DFT results

RbLiBa2Th4CO3F12 (space group Cmme)
functional: r2SCAN+rVV10
formation energy: -3.86 eV/atom

LiBa4BiTe3 (lithium barium bismuth telluride) (space group #62)
functional: HSE06 hybrid DFT
calculated least direct gap: 1.64 eV
calculated band gap with spin-orbit coupling: 1.18 eV

Ta3S2 (tantalum sulfide) (space group #139), (001) facet
functional: r2SCAN+rVV10
work function: 3.89 eV

MgNi2O3 (magnesium nickel oxide) (space group #123)
functional: HSE06 hybrid DFT
magnetic moment: 0.00 μB/atom

NbBiRbCs4O3 (space group #29)
functional: r2SCAN+rVV10
shear modulus: 4 GPa
Young's modulus: 11 GPa

bcc elemental tantalum, (110) facet
functional: r2SCAN meta-GGA
work function: 4.85 eV
measured: work function 4.8 eV (bcc, (110) face)

PbHf2SiO8 (space group I-42m)
functional: r2SCAN meta-GGA
volume: 11.0 Å³/atom

Ba3Zr2S7 (barium zirconium sulfide) (space group #63)
functional: r2SCAN+rVV10
shear modulus: 35 GPa
Young's modulus: 88 GPa
measured: Ba3Zr2S7 (P42/mnm): Young's modulus 69 GPa (nanoindentation of a single crystal)

AgCd2AlTe4 (silver cadmium aluminum telluride) (space group #82)
functional: HSE06+D3
calculated band gap: 1.83 eV

AlGe2AsO8 (space group #15)
functional: r2SCAN+rVV10
electron effective mass: 0.33 m_e

ZnVO3F (space group Pca21)
functional: r2SCAN+rVV10
shear modulus: 57 GPa
Young's modulus: 152 GPa

TiPbKCsO4 (space group #146)
functional: r2SCAN meta-GGA
electronic permittivity by r2SCAN: 3.20

Cu3Pb intermetallic (space group #129)
functional: r2SCAN meta-GGA
volume: 16.7 Å³/atom

Sc2Ga5RhO12 (scandium gallium rhodium oxide) (space group #2)
functional: HSE06 hybrid DFT
calculated band gap with spin-orbit coupling: 3.67 eV

NaPb14GdTe24 (space group P1), (-111) surface
functional: r2SCAN meta-GGA
remark: perhaps lowered by a distortion
surface energy: 0.20 J/m2

Ca2LaRu2O7 (calcium lanthanum ruthenium oxide) (space group #36), (100) facet
functional: r2SCAN meta-GGA
remark: on (100), O next to Ca, H to O
energy of H2O's fragments side by side in r2SCAN: -1.74 eV

CaZn4O5 (calcium zinc oxide) (space group #36)
functional: HSE06 hybrid DFT
volume: 12.8 Å³/atom

cubic perovskite NiAgF3
functional: r2SCAN+U
shear modulus: 37 GPa
Young's modulus: 99 GPa

Li6TlSn8Br24 (lithium thallium tin bromide) (space group #5)
functional: HSEsol
calculated band gap: 1.52 eV

AlSiTe3 (space group #162)
functional: r2SCAN+rVV10
volume: 29.2 Å³/atom

Ba2Cu intermetallic (space group #160)
functional: vdW-DF-cx
magnetic moment: 0.00 μB/atom

Fe12CN2 (space group C2/c)
functional: r2SCAN meta-GGA
volume: 10.7 Å³/atom

Sc2Ti2O5Se2 (space group I4/mmm)
functional: r2SCAN meta-GGA
formation energy: -2.95 eV/atom

RuGe2 (ruthenium germanide) (space group #12)
functional: r2SCAN meta-GGA
density: 8.75 g/cm³
energy above competing phases: 46 meV/atom
cohesive energy: 4.90 eV/atom

corundum-type dititanium trioxide, (01-12) facet
functional: r2SCAN meta-GGA
work function: 2.93 eV
measured: Ti2O3 (R-3c): work function 3.9 eV (single crystal, (10-12) face, UHV cleaved)

Li3WCu3P4 (space group P-43m)
functional: r2SCAN+rVV10, with faces that a learned potential relaxed and DFT didn't
formation energy of a 5 nm particle, from slabs that a learned potential relaxed and DFT didn't: -0.370 eV per atom

Pd3Pb3Bi4 intermetallic (space group #63), (151) facet
functional: r2SCAN meta-GGA
work function: 4.04 eV

PdPtCdBi (space group Cmcm)
functional: r2SCAN meta-GGA
formation energy: -0.32 eV/atom

RbKPdTeO5 (space group P-1)
functional: r2SCAN meta-GGA
bulk modulus: 37 GPa

LaTe3 (space group Cmcm)
functional: r2SCAN+D4
formation energy: -1.25 eV/atom

TcAg18OI4F16 (space group #10)
functional: r2SCAN meta-GGA
formation energy: -1.03 eV/atom

Ca3LaN3 (calcium lanthanum nitride) (space group #194), (0001) facet
functional: r2SCAN meta-GGA
remark: may be polar
surface energy: 0.84 J/m2